Calculated properties

Task: estimate the r2SCAN meta-GGA result for NiAs-type MgTe [P63/mmc] (-0.5% uniaxial strain along [1-100]).
Answer: effective mass of electrons 0.29 m0

Task: estimate the HSE06+D3(BJ) result for C10H24Cu2N4O8 [P-1, no. 2] (external pressure of 2 GPa) (remark: not the ground state).
Answer: calculated bandgap 3.4 eV

Q: What does PBE0 give for Na6AsPS8 [Pm, no. 6] (+1% [001] uniaxial strain)?
A: The calculated bandgap is 4.2 eV.

Task: estimate the GGA-PBEsol result for La3YLu2O9 [P3m1].
Answer: effective mass of electrons 1.95 m0

Q: What does GGA-PBEsol give for ordered In0.5Al0.5N [C2/m, no. 12] (remark: doubtful)?
A: The effective mass of electrons is 0.19 m0.

Task: estimate the SCAN result for Sn4P5N3 [R3, no. 146] (remark: doubtful: it includes the strain energy of another functional's geometry).
Answer: heat of formation 0.2 eV per atom

Task: estimate the GGA-PBEsol result for Ba3Sc2Cr2As2O5 [I4/mmm, no. 139].
Answer: heat of formation -2.3 eV per atom

Task: estimate the rev-vdW-DF2 result for ZrSnS4 [Imm2].
Answer: mean atomic volume 23 Å³ per atom

Q: What does BLYP give for Co2Pt2PdNi intermetallic [P4mm, no. 99]?
A: The net spin moment is 0.9 Bohr magnetons per atom.

Task: estimate the DFT-LDA result for CoPt2 [I4/mmm] (+2% biaxial strain in the (001) plane).
Answer: net spin moment 0.8 Bohr magnetons per atom

Q: What does r2SCAN meta-GGA give for Ce2HfN2S2 [I4/mmm, no. 139] (remark: doubtful: it includes the strain energy of another functional's geometry)?
A: The heat of formation is -2.1 eV per atom.

Q: What does GGA-PBEsol give for MgVS2 (magnesium vanadium sulfide) [C2/m, no. 12]?
A: The heat of formation is -1.1 eV per atom.

Q: What does GGA-PBEsol give for Hf2TiVO8 (hafnium titanium vanadium oxide) [Pmm2, no. 25] (+0.8% [010] uniaxial strain)?
A: The mean atomic volume is 12 Å³ per atom.

Q: What does HSE06 hybrid DFT give for ordered Hf0.25Zr0.25Ti0.5O2 [Cm, no. 8] (-2.4% equibiaxial strain in (001), other strain components zero)?
A: The calculated E_g^dir is 4.715 eV.

Q: What does GGA-PBEsol give for NpCuSbO [P4/nmm, no. 129] (+3.6% shear deformation between [110] and [001])?
A: The DOS near E_F (about ±0.2 eV) is 1.519 states/eV per atom, the spin polarization near E_F is 87.62 %, the maximum local spin moment is 3.434 μB, the strain-induced change in total energy is 3.623 meV per atom and the stress in shear is 1.912 GPa.

Task: estimate the GGA-PBEsol result for Au5InF8 [C2/m] (remark: doubtful: it relaxed to a cell whose proportions differ from the given one's by over 8%).
Answer: mean atomic volume 18 Å³ per atom

Task: estimate the vdW-DF2 result for AlTeF [P-1, no. 2].
Answer: mean atomic volume 25 Å³ per atom

Q: What does DFT-LDA give for C2HgN2Se2 [C2/m]?
A: The mean atomic volume is 18 Å³ per atom.

Q: What does TM give for 6H-silicon carbide (+3.6% shear deformation between [11-20] and [1-100])?
A: The effective mass of electrons is 0.46 m0.
Experimentally, unstrained SiC (6H, P63mc) has an electron mass of 0.69 m_e.

Task: estimate the MACE-MPA-0 (machine-learned potential) result for KTi2PbO6 [C2/c].
Answer: arithmetic mean of the Voigt and Reuss shear moduli 20.87 GPa, Hill-averaged Young's modulus 56.06 GPa, Poisson's ratio (Hill) 0.343, aggregate compressional wave velocity V_P 4.445 km/s, transverse sound velocity v_t of the polycrystalline aggregate 2.174 km/s and Debye temperature from elastic wave velocities 285.7 K

Q: What does GGA-PBEsol give for magnesium sulfide (MgS) [P63mc, no. 186] (P63mc starting geometry) (remark: doubtful: two programs disagree under PBEsol; without LO-TO splitting)?
A: The highest Γ-point phonon frequency is 394 cm⁻¹.
In the lab, MgS (Fm-3m) shows a highest zone-centre phonon of 240 cm⁻¹ (infrared spectroscopy).

Q: What does HSE12 give for ScNiZnAl intermetallic [F-43m, no. 216]?
A: The mean atomic volume is 15 Å³ per atom.

Task: estimate the r2SCAN meta-GGA result for ordered Ba0.5Sr0.5HfO3 [Fm-3m, no. 225].
Answer: mean atomic volume 14 Å³ per atom

Q: What does HSEsol give for SrLaAgSe3 (strontium lanthanum silver selenide) [C2/m, no. 12] (+1.5% equibiaxial strain in (010), other strain components zero)?
A: The calculated bandgap is 1.7 eV.